Computed values

r²SCAN predicts that selenium (No. 12) (at 1.5 GPa) has a lattice parameter along the a axis of 6.833 Å, a length of lattice vector b of 3.781 Å, a cell parameter along the c axis of 5.192 Å, a ρ of 5.869 g/cc, a mean distance to the closest neighbouring atom of 2.636 Å and a minimum distance from Se to its nearest neighbors of 2.613 Å. As measured, Se (phase not stated) at ambient pressure has a density of 4.81 g/cm³ (printed as specific gravity). GGA-PBEsol gives NbZrPbBaO6 (No. 25) a calculated E_g of 0.00 eV. GGA-PBE gives zincite (zinc oxide) (-0.8% uniaxial strain along [1-100]) (remark: without LO-TO splitting) a maximum zone-center phonon frequency (no LO-TO splitting) of 510 1/cm. As measured, ZnO (P63mc) has a highest zone-centre phonon of 552 cm⁻¹ (the silent B1 mode, at 10 K, by inelastic neutron scattering, on a single crystal). SevenNet-l3i5 (machine-learned potential) gives Gd2SeP (No. 166) a bulk modulus K of 69 GPa. GGA-PBEsol predicts that AlZr (No. 123) (+0.8% uniaxial strain along [001]) has a DOS within ~0.2 eV of E_F of 0.750 states/eV per atom, a ⟨v_F⟩ of 4.912 10⁵ m/s, a ΔE vs. the undeformed cell of 0.373 meV per atom and a uniaxial normal stress (compression negative) of 0.815 GPa. PET-OMat-S (machine-learned potential) gives SnNiFe2 (No. 40) an atomic volume of 13.7 Å^3/atom. GGA-PBEsol predicts that Ga3SbAs2 (No. 44) has a Hill-averaged shear modulus G_H of 38.24 GPa and a polycrystalline Young's modulus (Hill) of 95.10 GPa. GGA-PBE gives AlHf2VO8 (I-4) (+3.6% biaxial strain in the (001) plane) an atomic volume of 11.0 Å^3/atom. GGA-PBEsol predicts that CuAu-type In0.5Ga0.5P has an electron band mass of 0.08 m0. In the lab, In0.5Ga0.5P (alloy, F-43m) shows an electron mass of 0.092 m_e (film, optically detected cyclotron resonance). PBE+D3(BJ) gives Ta2SSe3 (R3m) (+3% biaxial strain in the (0001) plane) an atomic volume of 21.6 Å^3/atom. GFN1-xTB (tight binding) predicts that Ti4C3N (No. 166) (-2.25% biaxial strain in the (0001) plane) has an atomic volume of 9.4 Å^3/atom. GGA-PBEsol gives HfPbO2S (No. 25) (at 12 GPa) a lattice parameter along the a axis of 4.007 Å, a length of lattice vector b of 4.899 Å, a cell parameter along the c axis of 4.007 Å, a ρ of 9.495 g/cc, a mean distance to the closest neighbouring atom of 2.257 Å and a minimum distance from O to its nearest neighbors of 2.002 Å.